First-principles data

formula  symmetry  method  remark  enthalpy of formation [eV per atom]  expt.
hexagonal RuSe2 (ruthenium diselenide)  P63/mmc, #194  PET-OMAD-S (machine-learned potential)  doubtful: it includes the strain energy of another functional's geometry  -0.15  RuSe2 (Pa-3): formation enthalpy -160 kJ/mol, or -0.56 eV per atom (at 298 K, from decomposition pressures)
cubic Au2S (gold(I) sulfide)  Pn-3m, #224  PBE  -  -0.09  -
Cs2RbPb3I9  P-3m1  PBE  -  -1.12  -
romarchite (tin monoxide)  -  LDA  -  -1.39  formation enthalpy -280.7 kJ/mol (298 K)